DFT results

AuBiCl4 (Cmmm, orthorhombic) by revPBE+D3(BJ) -> calculated E_g^dir 0.931 eV
NaLiBi2O6 (R3) by PBEsol -> m_e* 0.53 m₀
GaAlN2 (P3m1, trigonal), (0001)-plane biaxial strain: +3.6% by MACE-MPA-0+D3(BJ) (machine-learned potential) -> cell volume per atom 11.6 A^3/atom
HfTi2VSi4 (Pmm2, orthorhombic), at 2 GPa by TPSS -> density of states N(E) averaged over approximately E_F ± 0.2 eV 0.530 states/eV per atom
CuPt-ordered GaAlAs2 by PBEsol -> E_f -0.37 eV atom⁻¹
Ca2PBr (P-6m2) by revTPSS -> m_e* 0.30 m₀
Mg2Cd2P2BrCl (C2, monoclinic), under uniaxial strain of +0.5% in the [010] direction by PBE -> a-axis length 13.46 angstrom, lattice parameter b 6.340 angstrom, lattice parameter c 6.010 angstrom, density 3.236 g cm⁻³, mean nearest-neighbor separation 2.480 angstrom, smallest first-neighbour distance of chlorine 2.441 angstrom
AlN (F-43m, cubic) by PBE0@PBE -> calculated E_g^dir 6.143 eV [expt.: AlN (F-43m): smallest direct gap 5.93 eV (film, spectroscopic ellipsometry)]
EuSmCo5Zn2 (R-3m, rhombohedral) by PBE+U -> cell volume per atom 15.7 A^3/atom
WSeS (P-3m1) by PBE+D3(BJ) -> a-axis length 3.214 angstrom, lattice parameter c 24.94 angstrom, density 8.776 g cm⁻³, mean nearest-neighbor separation 2.473 angstrom, smallest first-neighbour distance of sulfur 2.420 angstrom, longest S–X distance (X = first-shell neighbor) 2.421 angstrom
FePtPdNi (Pmmm, orthorhombic) by EAM (force field) -> cell volume per atom 12.9 A^3/atom
ScSb3STe5 (R3m, rhombohedral) by PBE+D3(BJ) (remark: doubtful: the gap is so narrow that the bands may be inverted) -> m_e* 0.13 m₀
tetragonal SrRuO3 (I4/mcm, tetragonal), under uniaxial strain of +2.4% in the [100] direction by WC -> magnetic moment per atom 0.31 μ_B/atom [expt.: unstrained SrRuO3 (perovskite): saturation moment per atom 0.32 μB (approximate, ground state)]
InAlO3 (P63/mmc, hexagonal), (0001)-plane biaxial strain: +0.75% by PBE -> m_e* 0.27 m₀
GeSi3O8 (Pmmm, orthorhombic), (001)-plane biaxial strain: +2.4% by PBEsol -> m_e* 0.37 m₀
ZrMoN2 (R-3m, rhombohedral), under uniaxial strain of +4.5% in the [1-100] direction by r2SCAN -> density of states N(E) averaged over approximately E_F ± 0.2 eV 0.607 states/eV per atom, average Fermi velocity 3.689 10⁵ m/s
TmNiAs (F-43m, cubic), in the TmNiSb lattice by PBEsol -> magnetic moment per atom 0.58 μ_B/atom
Cu3PSb (P-6m2, hexagonal), at 5 GPa by r2SCAN (remark: doubtful: the k-mesh, or the interpolation on it, may be too coarse) -> density of states N(E) averaged over approximately E_F ± 0.2 eV 0.602 states/eV per atom
ScIn3O6 (R3, rhombohedral) by RPBE -> calculated bandgap energy 2.48 eV
W2GeSi (P-6m2, hexagonal) by PET-MAD-S 1.6 (machine-learned potential) -> E_f 0.08 eV atom⁻¹
SrTiN2 (P4/nmm, tetragonal), at 15 GPa by PBEsol -> volume strain ε_V -9.030 %
Y2Re4SiGeC2 (Amm2, orthorhombic) by PBEsol (remark: doubtful: the average over energy may be far from the value at the Fermi level itself, and can even change the other way) -> density of states N(E) averaged over approximately E_F ± 0.2 eV 0.489 states/eV per atom
Mn2PAs (Pmn21, orthorhombic), (001)-plane biaxial strain: -3% by PBEsol -> longest As–X distance (X = first-shell neighbor) 2.647 angstrom, lattice strain perpendicular to the (001) planes 2.411 %
RbZn4As3 (P4/mmm, tetragonal), under uniaxial strain of +1.6% in the [110] direction by PBEsol -> mean lateral strain ε_lat -0.574 %
BaSnZr2O6 (Amm2, orthorhombic) by RPBE -> m_e* 0.73 m₀
Ga2AlN3 (R3, rhombohedral), (0001)-plane biaxial strain: -1.2% by vdW-DF2 -> calculated E_g^dir 2.681 eV [expt.: Ga2AlN3 (alloy, P63mc): band gap 4.09 eV (film, photoluminescence peak)]
C15 YRh2 by PBEsol (remark: doubtful: the k-mesh, or the interpolation on it, may be too coarse) -> density of states N(E) averaged over approximately E_F ± 0.2 eV 0.558 states/eV per atom
InTe (P63/mmc, hexagonal), in the InSe lattice by PBE+D3(BJ) (remark: without LO-TO splitting) -> maximum zone-center phonon frequency (no LO-TO splitting) 238 1/cm
SeS2 (C2, monoclinic), (010)-plane biaxial strain: +1% by PET-MAD-S 1.6+D3(BJ) (machine-learned potential) (remark: doubtful: it relaxed to a cell whose proportions differ from the given one's by over 8%) -> cell volume per atom 26.5 A^3/atom
PbHfNP, 2D sheet, isotropic in-plane strain of +3% by r2SCAN (remark: doubtful) -> CBM depth below vacuum 4.44 eV
rutile MgF2 (P42/mnm, tetragonal) by PBEsol -> calculated E_g^dir 6.879 eV [expt.: band gap 12.4 eV (reflectance)]
Sn2SSe, sheet by HSE06@PBE -> calculated bandgap energy 1.46 eV